Simulation summary

Formula; Space group; Method; V/N [Å³/atom]; measured
SrCaAg4Ge2S8; P222, No. 16; PBEsol; 21.3; -
Mg2Cd3S5; I-4m2, No. 119; r2SCAN; 24.2; -
rock-salt ScSe; Fm-3m; r2SCAN; 20.4; volume 20.09 Å³/atom (diffraction)
Hf3Cu4Ge2; P-62m, No. 189; r2SCAN; 15.3; -